Formula	Space group	Case	Theory	Result	lab value
YTiSi	P4/nmm, #129	-	DFT-PBEsol	ρ 4.574 g/cm³; avg. NN distance r$_{NN}$ 2.762 angstrom; a 3.993 angstrom; cell parameter along the c axis 7.508 angstrom; average nearest-neighbor distance at the 4-coordinate Ti site 2.676 angstrom	a = 4.029 Å (powder X-ray diffraction)
B2 W$_{0.5}$Mo$_{0.5}$	Pm$\bar{3}$m, #221	-	DFT-PBEsol	ρ 14.99 g/cm³; avg. NN distance r$_{NN}$ 2.720 angstrom	-
LiPd$_2$Cu	Fm$\bar{3}$m, #225	-	DFT-PBE	ρ 8.686 g/cm³; avg. NN distance r$_{NN}$ 2.601 angstrom; a 6.006 angstrom; average nearest-neighbor distance at the 8-coordinate Cu site 2.601 angstrom	-
InPO$_4$ (indium orthophosphate)	P3$_1$21, #152	-	DFT-PBEsol	ρ 4.135 g/cm³; avg. NN distance r$_{NN}$ 1.629 angstrom; a 4.981 angstrom; cell parameter along the c axis 11.77 angstrom; average nearest-neighbor distance at the 4-coordinate In site 2.043 angstrom	InPO4 (orthorhombic, Cmcm): density 4.9 g/cm³ (298 K)
Sn3SiGe4	P-43m	+2.4% biaxial strain in the (001) plane	DFT-PBEsol	ρ 5.151 g/cm³; avg. NN distance r$_{NN}$ 2.540 angstrom; shortest Si nearest-neighbour distance 2.472 angstrom; longest Si–X distance (X = first-shell neighbor) 2.472 angstrom; lattice strain Δd/d$_0$ of the (001) planes -2.175 %	-
BiScO$_3$ (bismuth scandium oxide)	P3m1, #156	-	DFT-PBE	ρ 7.271 g/cm³; avg. NN distance r$_{NN}$ 2.224 angstrom; a 3.588 angstrom; cell parameter along the c axis 6.186 angstrom; average nearest-neighbor distance at the 6-coordinate Bi site 2.416 angstrom	-
gamma-molybdenum monocarbide	-	-	DFT-PBEsol	ρ 8.808 g/cm³; avg. NN distance r$_{NN}$ 2.182 angstrom; a 2.893 angstrom; cell parameter along the c axis 2.807 angstrom; average nearest-neighbor distance at the 6-coordinate Mo site 2.182 angstrom	density 8.7 g/cm³ (γ, hexagonal), a = 2.898, c = 2.809 Å (WC type, 298 K)
In$_3$GaN$_3$Sb	Pmm2, #25	-	DFT-PBEsol	ρ 6.856 g/cm³; avg. NN distance r$_{NN}$ 2.185 angstrom; a 3.431 angstrom; cell length b 8.079 angstrom; cell parameter along the c axis 5.050 angstrom; average nearest-neighbor distance at the 4-coordinate N site 2.148 angstrom	-
KLaTi2O6	I-42m	-	DFT-PBEsol	ρ 5.234 g/cm³; avg. NN distance r$_{NN}$ 2.079 angstrom; a 5.466 angstrom; cell parameter along the c axis 7.851 angstrom; average nearest-neighbor distance at the 12-coordinate K site 2.756 angstrom	-
Ba$_2$ZrPbO$_6$	P4/mmm, #123	-	DFT (LDA)	ρ 7.607 g/cm³; avg. NN distance r$_{NN}$ 2.241 angstrom; a 5.900 angstrom; cell parameter along the c axis 4.195 angstrom; average nearest-neighbor distance at the 6-coordinate Pb site 2.118 angstrom	-
Sn$_4$O$_7$Te	Pmm2, #25	-	DFT-PBEsol	ρ 6.521 g/cm³; avg. NN distance r$_{NN}$ 2.131 angstrom; a 3.285 angstrom; cell length b 3.936 angstrom; cell parameter along the c axis 14.07 angstrom; first-shell ⟨d⟩ at the Sn site 2.179 angstrom	-
MgScAgTl	F$\bar{4}$3m, #216	-	DFT-PBE	ρ 7.499 g/cm³; avg. NN distance r$_{NN}$ 3.016 angstrom; a 6.965 angstrom; average nearest-neighbor distance at the 8-coordinate Sc site 3.016 angstrom	-
VCuI2F	P2/m	-	DFT-r2SCAN	ρ 5.310 g/cm³; avg. NN distance r$_{NN}$ 2.449 angstrom; a 4.066 angstrom; cell length b 3.899 angstrom; cell parameter along the c axis 7.786 angstrom; conventional-cell β 101.1 deg	-
CdZnSn$_2$O$_6$	R3, #146	50% unlike-species pairs, R3 ordering	DFT-PBEsol	ρ 6.958 g/cm³; avg. NN distance r$_{NN}$ 2.040 angstrom; a 5.437 angstrom; cell parameter along the c axis 28.60 angstrom	-
Mg$_3$PSb	Pmm2, #25	-	DFT-PBEsol	ρ 2.993 g/cm³; avg. NN distance r$_{NN}$ 2.660 angstrom; a 4.253 angstrom; cell length b 4.595 angstrom; cell parameter along the c axis 6.405 angstrom; first-shell ⟨d⟩ at the Mg site 2.876 angstrom	-
Re3Co3Pt2	Amm2	-	DFT-PBEsol	ρ 17.70 g/cm³; avg. NN distance r$_{NN}$ 2.568 angstrom; a 4.217 angstrom; cell length b 5.394 angstrom; cell parameter along the c axis 9.284 angstrom; average nearest-neighbor distance at the 12-coordinate Co site 2.639 angstrom	-
CdMn$_4$P$_4$S	I4/mmm, #139	-	DFT-PBEsol	ρ 4.826 g/cm³; avg. NN distance r$_{NN}$ 2.310 angstrom; a 8.296 angstrom; cell parameter along the c axis 4.881 angstrom; average nearest-neighbor distance at the 5-coordinate Mn site 2.378 angstrom	-
ordered CdSe$_{0.25}$Te$_{0.75}$	Pm, #6	-	DFT-PBEsol	ρ 5.806 g/cm³; avg. NN distance r$_{NN}$ 2.723 angstrom; a 7.391 angstrom; cell length b 4.514 angstrom; cell parameter along the c axis 7.813 angstrom; conventional-cell β 90.03 deg	-
Pb$_6$S$_5$Se	P$\bar{6}$m2, #187	-	DFT-r2SCAN	ρ 6.233 g/cm³; avg. NN distance r$_{NN}$ 2.916 angstrom; a 5.051 angstrom; cell parameter along the c axis 17.87 angstrom; average nearest-neighbor distance at the 4-coordinate Pb site 2.927 angstrom	-
KCl (muriate of potash)	Fm$\bar{3}$m, #225	under 3 GPa pressure	r2SCAN+D3(BJ)	ρ 2.276 g/cm³; avg. NN distance r$_{NN}$ 3.007 angstrom; first-shell ⟨d⟩ at the K site 3.007 angstrom	KCl (sylvite, Fm-3m) at ambient pressure: density 2 g/cm³ (specific gravity)
TaWVP$_3$	Cm, #8	-	DFT-r2SCAN	ρ 9.659 g/cm³; avg. NN distance r$_{NN}$ 2.426 angstrom; a 8.535 angstrom; cell length b 3.239 angstrom; cell parameter along the c axis 6.460 angstrom; conventional-cell β 101.7 deg	-
B2 IrAl	-	-	DFT-PBE	ρ 13.27 g/cm³; avg. NN distance r$_{NN}$ 2.612 angstrom; a 3.016 angstrom; average nearest-neighbor distance at the 8-coordinate Ir site 2.612 angstrom	density 13.709 g/cm³ (X-ray), a = 2.987 Å
Au$_3$Mg$_2$	P$\bar{3}$m1, #164	-	DFT-PBEsol	ρ 10.84 g/cm³; avg. NN distance r$_{NN}$ 2.727 angstrom; a 4.492 angstrom; cell parameter along the c axis 5.605 angstrom; average nearest-neighbor distance at the 11-coordinate Mg site 2.997 angstrom	-
Ga4P3Sb	Amm2	-	DFT-r2SCAN	ρ 4.605 g/cm³; avg. NN distance r$_{NN}$ 2.395 angstrom; a 3.973 angstrom; cell length b 7.957 angstrom; cell parameter along the c axis 11.26 angstrom; average nearest-neighbor distance at the 4-coordinate Ga site 2.438 angstrom	-